Calculated properties

ordered SnS1.25Se0.75 (space group Cm) / PBE+D3(BJ) / calculated widest gap in the density of states around EF: 0.474 eV / calculated electronic gap between occupied and empty levels: 0.474 eV; vs expt.: SnS1.25Se0.75 (alloy, P-3m1): optical gap = 1.71 eV (300 K, piezoreflectance)
BaMnO3 (space group P63mc) / PBEsol / cell length a: 5.641 angstrom / lattice parameter c: 4.862 angstrom; vs expt.: a = 5.672 Å (α, BaNiO3 type, X-ray diffraction)
Ge5C (space group P3m1), (11-20) surface, 3.8 Å film / LDA / electron affinity (EA): 4.49 eV
Mo3WS4Se4 (space group R3m), sheet, 2 layers / HSE06 / calculated bandgap: 1.36 eV
In2AlGaO6 (space group R3), neutral Ga-on-In antisite (site 1 of 2), 40-atom cell, from the pure elements / LAK (remark: doubtful: it includes the strain energy of another functional's geometry) / formation energy: -0.39 eV
zinc-blende InSb (space group F-43m) / PBEsol / mean atomic volume: 34.7 Å^3/atom; vs expt.: volume = 34.12 Å³/atom (diffraction)
ordered In0.5Ga0.5S (space group P-3m1), nanosheet, 2 layers thick / PBE+D3(BJ) / electron affinity (EA): 4.38 eV
ordered PtSe1.5Te0.5 (space group P3m1), nanosheet, 1 ML / PBE+D3(BJ) (remark: doubtful) / E_vac − EF: 4.59 eV
CdHg2STe2 (space group P3m1), (11-20) surface, 9.1 Å film / PET-MAD-S 1.6 (machine-learned potential) / surface energy: 0.18 J/m²
In6Se5S (space group Cm) / SevenNet-l3i5+D3(BJ) (machine-learned potential) (remark: without LO-TO splitting) / top zone-centre optical mode: 263 cm-1
GaP (space group R-3m), neutral P interstitial, 28-atom cell, Ga-rich / PBEsol (remark: doubtful) / formation energy: 3.32 eV
GaAlAsSb(11-20) (space group R3m), film thickness 8.3 Å / PBE (remark: doubtful: it includes the strain energy of another functional's geometry) / surface energy: 0.49 J/m²